First-principles data

compound; symmetry; functional; remark; theoretical energy band gap [eV]; measured
Mn2Fe2Al2Si5; P-4c2; r²SCAN; -; 0.8; -
Cu3O2(BO3); P21/c; r2SCAN+U; -; 0.2; -
SiSF₈; R3m, no. 160; HSE; -; 7.1; -
AlSi₃C₃N; R3m, no. 160; an optimally tuned hybrid; -; 2.6; -
CaTi2O5; Cmcm; r²SCAN; -; 2.9; -
PbAl₆P₆Te₂S₂₄; P1, no. 1; HSE; -; 1.4; -
ordered Hg₀.₇₅Cd₁.₂₅AsBr; Pmm2, no. 25; HSE; -; 1.9; -
ordered Cd₀.₄Zn₀.₆In₀.₂Ga₀.₈AsS; Pmm2, no. 25; an optimally tuned hybrid with spin-orbit coupling; -; 1.2; -
SrLu₂H₄O₂; P3̄m1, no. 164; HSE; -; 2.7; -
FeRuP8; C2; HSE; -; 1.7; -
FeAs₂; Pnnm, no. 58; r²SCAN; -; 0.5; band gap 0.22 eV (298 K)
WTeSe; P6̄m2, no. 187; HSE06+D3; -; 1.1; -
ZnHfN₂; P3m1, no. 156; G0W0 with spin-orbit coupling; -; 3.3; -
Sr3Nb4O8Te; P21/m; r²SCAN; -; 1.4; -
Al₂SiB₂; Pnma, no. 62; HSE; -; 0.4; -
Na₇Ge₃Se₇; P1̄, no. 2; HSE; -; 1.8; -
Bi₂O₂Se; I4/mmm, no. 139; an optimally tuned hybrid with spin-orbit coupling; -; 0.8; -
Ta₂Ru₄CdSn; I4₁/amd, no. 141; r2SCAN+rVV10; -; 0.0; -
ordered Cs₀.₂₅Rb₀.₇₅IrTaO₆; Pmm2, no. 25; HSE; -; 1.4; -
ordered Ba₀.₇₅Ca₀.₂₅CeAs₂; R3̄m, no. 166; HSE; -; 1.0; -
Ni₂CrWO₈; Pmmn, no. 59; r²SCAN; -; 1.8; -
GePS; Pnma, no. 62; HSE; -; 1.5; -
PtSnO₃; R3̄, no. 148; HSE; -; 1.9; -
Sr₆Y₂O₉; P3̄m1, no. 164; r2SCAN+rVV10; -; 3.8; -
Zr5Ni4P4; I4/m; r²SCAN; -; 0.0; -
Cd₂ZnBe₇Te₁₀; P4̄m2, no. 115; HSE; -; 2.3; -
TlPuO₄; P2₁/c, no. 14; r²SCAN; -; 1.5; -
Sb₂S₅; P2₁2₁2, no. 18; r2SCAN+rVV10; -; 1.7; -
ordered RuGe₀.₄₃₇₅Si₀.₅₆₂₅; R3, no. 146; HSE; -; 0.6; -
CsRb₂TlNd₄Te₈; C2/m, no. 12; HSE; 4f levels left out; 1.9; -
InI3; P-3; HSE; -; 1.9; InI3 (P21/c): optical gap 2.71 eV (from a Tauc plot for indirect transitions, at an unstated temperature, by diffuse reflectance, on a powder)
PdO₂; Fd3̄m, no. 227; r²SCAN; -; 1.8; -